Simulation summary

When orthorhombic NdFeO3 (120) (space group Pnma, No. 62) is calculated with r2SCAN meta-GGA, the surface energy is 1.38 J/m^2.

When monoclinic YSbSe3 (space group P21/m, No. 11) is calculated with r²SCAN+D4, the shear modulus is 15 GPa and the tensile modulus is 38 GPa.

When BaLa2O4 (space group Fd-3m) is calculated with a learned potential, on slabs that it relaxed and DFT didn't, the average surface energy of the equilibrium crystal shape from slabs relaxed with a machine-learned potential rather than DFT is 1.01 J/m^2, the percentage area of the dominant form in the equilibrium habit, from slabs optimised with a machine-learned interatomic potential and not DFT is 79 %, the flatness of the Wulff construction from slabs optimized with a machine-learned interatomic potential and not with DFT is 1, the elongation of the equilibrium crystal shape from slabs relaxed with a machine-learned potential rather than DFT is 1 and the Wulff particle sphericity Ψ (surface slabs relaxed by a machine-learning force field, not DFT) is 0.96.

When triclinic InGa2AlO6 (space group P-1, No. 2) is calculated with HSE06 hybrid DFT, the volume is 11.1 Å3/atom.

When tetragonal HfVAs (114) (space group I4/mmm, No. 139) is calculated with r2SCAN meta-GGA, the surface energy is 1.80 J/m^2.

Experimentally, K2ZnS2 (Ibam) has a band gap of 3.9 eV (powder, diffuse reflectance). When orthorhombic K2ZnS2 (space group Ibam, No. 72) is calculated with HSE06 hybrid DFT, the calculated minimum direct band gap is 3.82 eV.

We ran r2SCAN meta-GGA on monoclinic Mg2Au5 (space group C2/c, No. 15) and found that its formation energy per atom is -0.40 eV per atom.

Experiment gives MgAl2S4 (Pnma) an optical gap of 4.33 eV (at 13 K, by optical absorption, on a single crystal). We ran G0W0 from r²SCAN on rhombohedral MgAl2S4 (space group R-3m, No. 166) (start: r²SCAN) and found that its lowest direct QP gap from one-shot GW starting from r2SCAN is 3.98 eV and its smallest vertical gap minus band gap by single-shot GW on r2SCAN orbitals is 0.05 eV.

When rhombohedral Ta8Ir (space group R-3, No. 148) (slab: large) is calculated with r2SCAN meta-GGA, the E_ads(H) from r2SCAN is -1.133 eV.

When the (213) surface of Cu2SBr (space group I-42d) is calculated with r²SCAN+rVV10, the surface energy is 0.51 J/m^2.

When Na3GdI6 (space group C2) is calculated with r²SCAN+rVV10, the density is 4.35 g/cm³, the ΔE vs. competing phases is 8 meV atom⁻¹ and the cohesive energy is 3.15 eV per atom.

We ran r2SCAN meta-GGA on L21 Fe2TiAl (210) and found that its surface energy is 2.15 J/m^2.

When tetragonal ordered Ga0.5Al0.5P (space group P-4m2, No. 115) is calculated with r2SCAN meta-GGA, the clamped-ion permittivity ε∞ computed with the r2SCAN functional is 8.33.

We ran r2SCAN meta-GGA on Sc2SbP (space group P63/mmc) and found that its formation energy per atom is -1.38 eV per atom.

When orthorhombic ordered Sc3.5In1.5N (space group Cmmm, No. 65) is calculated with r2SCAN meta-GGA, the net magnetic moment μ is 0.00 Bohr magnetons per atom.

We ran r2SCAN meta-GGA on rhombohedral ZnSn(BO3)2 (space group R-3, No. 148) and found that its net magnetic moment μ is 0.00 Bohr magnetons per atom.

When monoclinic CaBiO3 (space group P21/c, No. 14) is calculated with r²SCAN+rVV10, the bulk modulus is 128 GPa.

We ran r2SCAN meta-GGA on cubic NaSrMnH6 (331) (space group F-43m, No. 216) (remark: may be polar) and found that its surface energy is 0.50 J/m^2.

When orthorhombic NbSiO4 (space group Pmmn, No. 59) is calculated with r2SCAN meta-GGA, the shear modulus is 75 GPa and the tensile modulus is 189 GPa.

We ran r2SCAN meta-GGA on tetragonal Ce2MgCu2 (space group P4/mbm, No. 127) (remark: the magnetic order is undecided) and found that its largest site-resolved magnetic moment is 0.97 Bohr magnetons, its spontaneous magnetization is 0.00 T and its magnitude of the spin polarization at the Fermi level is 0.00 %.

We ran r²SCAN+rVV10 on trigonal Rb3Br2Cl (space group P-3m1, No. 164) and found that its net magnetic moment μ is 0.00 Bohr magnetons per atom.

When Mg3(BO3)2 (space group Pnnm) is calculated with r2SCAN meta-GGA, the bulk modulus is 136 GPa.

When monoclinic Hf8TaTe7Se32 (space group C2/m, No. 12) is calculated with vdW-DF-cx, the density is 6.79 g/cm³ and the ΔE vs. competing phases is 66 meV atom⁻¹.

When cubic CaLa12Ni6 (space group Im-3, No. 204) is calculated with r²SCAN+rVV10, the net magnetic moment μ is 0.10 Bohr magnetons per atom.

We ran r2SCAN meta-GGA on the (101) surface of NiAl2 (space group I4/mmm) (no spin) and found that its work function φ is 4.45 eV.

When monoclinic Ag2SiS3 (space group P21/c, No. 14) is calculated with r2SCAN meta-GGA (remark: no self-trapped carrier was found), the hole self-trapping energy is 0.00 eV.

We ran r2SCAN meta-GGA on cubic La3PI3 (100) (space group I4132, No. 214) and found that its r2SCAN energy change on adsorption of H2 without dissociation is -0.16 eV.

Experiment gives La6UO12 (R-3) a volume of 16.62 Å³/atom (diffraction). When rhombohedral La6UO12 (space group R-3, No. 148) is calculated with r²SCAN+rVV10, the volume is 16.5 Å3/atom.

We ran r2SCAN meta-GGA on LaNi2In2 (space group C2/m) and found that its formation energy per atom is -0.45 eV per atom.

We ran HSE06 hybrid DFT on Hg2Cd2ZnTe5 (space group I-4m2) and found that its calculated minimum direct band gap is 0.87 eV and its calculated band gap including spin-orbit coupling is 0.57 eV.

When V_Ga^0 in orthorhombic YPdGa (space group Pnma, No. 62) (in the gallium-rich limit) is calculated with r2SCAN meta-GGA, the E_f is 2.09 eV.

We ran HSEsol on tetragonal TiGe2O6 (space group P42/mnm, No. 136) and found that its formation energy per atom is -2.28 eV per atom.